Formula  Symmetry  Case  Theory  Remark  Result  expt.
covellite CuS  P63/mmc  -  HSE06 hybrid DFT  doubtful: it includes the strain energy of another functional's geometry  heat of formation -0.25 eV per atom  formation enthalpy -53.1 kJ/mol (covellite, 298.15 K)
Ga2PAs  #123  -  PET-MAD-S 1.6 (machine-learned potential)  -  average volume per atom 17.8 Å³ per atom  -
RhCo4Ga5  P4/mmm  +0.5% uniaxial strain along [001]  BEEF-vdW  -  calculated VBM–CBM gap 0.00 eV  -
MgLa3O  #221  P = 1 GPa  vdW-DF2  -  average volume per atom 28.3 Å³ per atom  -
La6C2InSb  Fm-3m  -  AM05  -  average volume per atom 27.3 Å³ per atom  -
TiVO3  R3c  -  DFT (PBEsol)  not the ground state  calculated VBM–CBM gap 0.00 eV  -
NiAgAl2  #44  -  DFT (PBEsol)  -  density of electronic states g(E) within roughly 0.2 eV on either side of the Fermi level 0.393 states/eV per atom; avg. Fermi velocity vF 6.842 10⁵ m/s  -
gallium(II) sulfide  #63  -  SevenNet-l3i5+D3(BJ) (machine-learned potential)  -  average volume per atom 21.5 Å³ per atom  GaS (P63/mmc): volume 21.57 Å³/atom (diffraction)
Co2AgNi5  #3  -  WC  -  net magnetization 0.79 μB/atom  -
NiAu2CuSn4  #12  -  AM05  -  density of electronic states g(E) within roughly 0.2 eV on either side of the Fermi level 0.348 states/eV per atom  -
Zr2CoNiSb2  #115  -  MACE-MPA-0 (machine-learned potential)  without LO-TO splitting  highest phonon wavenumber at q = 0 (without LO–TO splitting) 249 cm^-1  -
NaLi2AcP2  #164  -  WC  -  median optical transition energy 3.497 eV  -
magnesium thioaluminate  #166  -  HSE06+D3  -  calculated lowest direct bandgap 3.300 eV; Voigt–Reuss–Hill shear modulus 19.51 GPa; aggregate Young's modulus Y (VRH) 49.59 GPa; elastic constant C11 114.8 GPa; elastic constant C12 40.95 GPa; elastic constant C13 9.94 GPa  MgAl2S4 (Pnma): band gap 4.14 eV (single crystal, 300 K, optical energy gap)
SrFe2ZrO6  P4/mmm  -  DFT (PBEsol)  -  average volume per atom 10.2 Å³ per atom  -
InAl2GaAs2Sb2  Cm  -  HSE06 hybrid DFT  -  strong-absorption onset (α = 10 μm⁻¹) 2.421 eV; R at 589 nm 33.70 %; RI at 589 nm 3.752; k at 589 nm 0.232; RI at 193 nm 1.186; k at 193 nm 2.615  -
InB3NP3  #6  -  GFN1-xTB (tight binding)  -  average volume per atom 13.5 Å³ per atom  -
CuAuBiSn2  #156  -  PET-OMat-S (machine-learned potential)  -  elastic constant C44 20.45 GPa; polycrystalline Poisson's ratio ν (Hill average) 0.394; longitudinal wave speed cL in a polycrystal 2.737 km/s; polycrystalline shear wave velocity 1.147 km/s; Debye temperature derived from elastic moduli 132.9 K  -
CaRhSe3  #63  -  SevenNet-l3i5 (machine-learned potential)  -  lowest optical-branch frequency at the BZ center (negative for an imaginary mode) 49.98 cm^-1  -
Ba6SnO8  Fm-3m  -  B1WC  -  calculated lowest direct bandgap 2.941 eV  -
Pb2ZnSn3S6  #12  lattice parameters set to Pb2CdSn3S6 values  DFT (PBEsol)  -  median optical transition energy 2.653 eV  -
dicobalt boride  #140  -  PBEsol+SOC  -  net magnetization 0.64 μB/atom  saturation moment per atom 0.5222 μB (single crystal, easy-axis spontaneous magnetization from Arrott-Belov plots)
chalcopyrite-type CuPN2  -  -1.2% (001) biaxial strain  DFT (PBEsol)  -  calculated VBM–CBM gap 1.83 eV  -
Ag2Ta2Se5S  #8  -  DFT (PBEsol)  -  average volume per atom 20.2 Å³ per atom  -
TiMn2Fe5  I4/mmm  +3% biaxial strain in the (001) plane  SevenNet-l3i5 (machine-learned potential)  -  strain-induced change in total energy 8.277 meV/atom; mean in-plane stress σ∥ (positive = tensile) 2.897 GPa  -
Co7Pt  #225  +3% (001) biaxial strain  PET-OMat-S (machine-learned potential)  -  average volume per atom 11.9 Å³ per atom  -
C2As2F12N2Te4  P21/c  at 2 GPa  HSE06+D3(BJ)  -  lowest optical-branch frequency at the BZ center (negative for an imaginary mode) 23.93 cm^-1  -
Eu2Au4AgSn3  #115  -  r2SCAN meta-GGA  -  density of electronic states g(E) within roughly 0.2 eV on either side of the Fermi level 0.863 states/eV per atom; spin polarization near the Fermi level 61.29 %; highest spin magnetic moment among all atomic sites 6.521 Bohr magnetons  -
Rb2CoF4  #139  -2% uniaxial deformation along [110]  r2SCAN meta-GGA  -  average Poisson strain 0.531 %  -
Ti2NiZn5  #139  +1% (110) biaxial strain  v2-sregTM  -  density of electronic states g(E) within roughly 0.2 eV on either side of the Fermi level 0.677 states/eV per atom  -
bismuth nickelate  #160  lattice parameters set to BiFeO3 values  r2SCAN meta-GGA  -  average nearest-neighbor distance 2.020 Å; average distance from the Ni site to its 6 nearest neighbors 2.033 Å  -
silane  #217  -0.8% (111) biaxial strain  r2SCAN+rVV10  -  strain-induced change in total energy 0.245 meV/atom; mean in-plane stress σ∥ (positive = tensile) -0.117 GPa  -
CH7In3O  #2  -  DD-r2SCANH  -  calculated lowest direct bandgap 3.069 eV  -